Computed values

## RbNiSbF6 (space group P3)
optPBE-vdW results
largest spin moment on one atom: 1.668 μB

## K2MnCl5Br (space group I4mm)
GGA-PBEsol results
largest spin moment on one atom: 2.805 μB

## GdKO2 (space group R-3m)
GGA-PBEsol results
largest spin moment on one atom: 6.856 μB

## La2MnO4 (space group I4/mmm), at 16 GPa
AM05+U results
largest spin moment on one atom: 2.936 μB

## K2VBr3F (space group Immm)
optB88-vdW results
remark: not the ground state
largest spin moment on one atom: 2.627 μB

## Ba2LaRuO6 (space group P-1), +0.5% biaxial strain in the (100) plane
GGA-PBEsol results
remark: not the ground state
largest spin moment on one atom: 1.668 μB
energy relative to the unstrained cell: 0.391 meV/atom
mean in-plane stress, positive in tension: 0.821 GPa
experiment: unstrained Ba2LaRuO6 (P-1): ordered moment = 1.96 μB (powder, for Ru, neutron diffraction)

## MoSeTe (space group P-3m1), on the lattice of ZrSeTe
LDA+SOC results
largest spin moment on one atom: 0.000 μB

## wurtzite-stannite MnCu2SiS4
HLE17 results
largest spin moment on one atom: 4.491 μB
experiment: ordered moment = 4.1 μB (for Mn, give or take 0.1, at 2 K, by neutron diffraction, on a powder)

## AgMnO2 (space group C2/m), -1% biaxial strain in the (100) plane
r²SCAN results
remark: not the ground state
largest spin moment on one atom: 3.459 μB
energy relative to the unstrained cell: 1.578 meV/atom
mean in-plane stress, positive in tension: -1.997 GPa

## Cs2KMoBrF5 (space group I4mm), +3% biaxial strain in the (001) plane, other dimensions held
HSE results
largest spin moment on one atom: 1.982 μB
energy relative to the unstrained cell: 6.215 meV/atom
mean in-plane stress, positive in tension: 1.222 GPa

## FePtF6 (space group R-3), on the lattice of CuPtF6
HSE results
largest spin moment on one atom: 4.163 μB

## barium cuprate (space group Cmcm)
r2SCAN+D3(BJ) results
largest spin moment on one atom: 0.567 μB

## MnPtCl6 (space group R-3)
HSE results
remark: doubtful: two programs disagree under PBEsol
largest spin moment on one atom: 4.618 μB

## Sr2MnPbTe4 (space group P2/m), on the lattice of Sr2CaPbTe4
optB88-vdW results
largest spin moment on one atom: 4.353 μB

## CoMnO3 (space group R3)
SOGGA results
largest spin moment on one atom: 2.199 μB

## VMnSe2 (space group P-4m2)
HSE06+D3(BJ) results
largest spin moment on one atom: 3.934 μB

## nickel cyanamide (space group R-3m), -1.5% biaxial strain in the (0001) plane
r2SCAN+rVV10 results
largest spin moment on one atom: 1.495 μB
energy relative to the unstrained cell: 2.936 meV/atom
mean in-plane stress, positive in tension: -3.302 GPa

## CaInVF6 (space group P312), -1.5% uniaxial strain along [0001]
r²SCAN results
largest spin moment on one atom: 1.650 μB

## manganese(II) metasilicate (space group R-3), -0.8% biaxial strain in the (0001) plane
r²SCAN results
largest spin moment on one atom: 4.243 μB
energy relative to the unstrained cell: 1.822 meV/atom
mean in-plane stress, positive in tension: -3.903 GPa

## V2SSeTe2 (space group P3m1)
HISS results
largest spin moment on one atom: 1.880 μB

## GdSeF (space group P4/nmm), on the lattice of GdSF
r2SCAN+SOC results
largest spin moment on one atom: 6.737 μB
largest orbital moment on one atom, in size: 0.001 μB

## AuCrS2 (space group R-3m), +2% biaxial strain in the (10-10) plane, other dimensions held
WC results
largest spin moment on one atom: 2.912 μB

## NaMoTl2F6 (space group Fm-3m)
GGA-PBEsol results
largest spin moment on one atom: 1.880 μB

## NaLiNi2O4 (space group P-1)
LDA+U+SOC results
largest spin moment on one atom: 1.013 μB
largest orbital moment on one atom, in size: 0.110 μB